{"formula": "B1 gallium(III) nitride", "case": "-2% uniaxial strain parallel to [001]", "xc": "rSCAN", "cell volume per atom [Å^3/atom]": 9.4, "experiment": "unstrained GaN (P63mc): volume 11.52 Å³/atom (diffraction)"}
{"formula": "CaSe4TeZn4", "sg": "Imm2, orthorhombic", "xc": "r2SCAN meta-GGA", "maximum distance from Ca to its first-shell neighbors [Å]": 2.800}
{"formula": "AlAs4In3", "sg": "P3m1, trigonal", "case": "(0001) in-plane biaxial strain of +1.5%", "xc": "DFT-LDA", "frequency of the lowest Γ-point optical mode (negative values denote imaginary frequencies) [1/cm]": 36.57}
{"formula": "O2Ru2S4Sr", "sg": "C2, monoclinic", "case": "+2% equibiaxial strain in (001), other strain components zero", "xc": "DFT (PBEsol)", "frequency of the lowest Γ-point optical mode (negative values denote imaginary frequencies) [1/cm]": 54.40}
{"formula": "As2CoLaRu", "sg": "I-4m2, tetragonal", "xc": "r2SCAN meta-GGA", "ΔEf [eV/atom]": -0.78}
{"formula": "AlGaMn4", "sg": "Cmmm, orthorhombic", "case": "(001) in-plane biaxial strain of -2.4%", "xc": "HSE06 hybrid DFT", "cell volume per atom [Å^3/atom]": 10.9}
{"formula": "HfZn3", "sg": "Pm-3m, cubic", "xc": "MACE-MPA-0 (machine-learned potential)", "bulk modulus B [GPa]": 128}
{"formula": "Co2GaY3", "sg": "P4/mmm, tetragonal", "case": "(001) in-plane biaxial strain of -1.5%", "xc": "r2SCAN meta-GGA", "electronic DOS in a window of about ±0.2 eV centered on the Fermi energy [states/eV per atom]": 0.485, "spin polarization around the Fermi energy [%]": -3.48, "maximum site-projected spin moment [μ_B]": 1.433, "strain energy [meV/atom]": 4.427, "mean in-plane stress σ∥ (positive = tensile) [GPa]": -2.111}